PET-OMat-S (machine-learned potential) gives Rb4Au7Sn2 (space group R-3m, No. 166) a V/N of 31.8 Å³/atom. In the lab, it shows a volume of 29.88 Å³/atom (diffraction).
LAK gives ZnSn2O5(001) (space group Cmcm, No. 63) (15.6 Å slab) a computed energy gap of 1.18 eV.
DFT-PBE gives MnP-type nickel monosilicide(001) (11.0 Å slab) a work function φ of 4.30 eV. Measurements on NiSi (Pnma) find a work function of 4.82 eV.
r2SCAN+D3(BJ) predicts that niobium pentoxide (space group Pmmn, No. 59) has an E_f of -2.87 eV atom⁻¹. When Nb2O5 (phase not stated) is measured, the formation enthalpy is -1896.5 kJ/mol.
DFT-PBEsol gives BAlNP(11-20) (space group R3m, No. 160) (4.7 Å slab) a computed energy gap of 0.40 eV.
MACE-MPA-0 (machine-learned potential) predicts that Cd substituting for Pt in Pt (space group Fm-3m) (1 in 27) has a substitution energy of -0.78 eV.
DFT (LDA) predicts that the O(N) defect in InAlNSb (space group R3m, No. 160) (site fraction 1/7) has a substitution energy of -2.51 eV.
vdW-DF predicts that In3GaAlPAs4 (space group Cm) (remark: doubtful: it includes the strain energy of another functional's geometry) has an E_f of -0.31 eV atom⁻¹.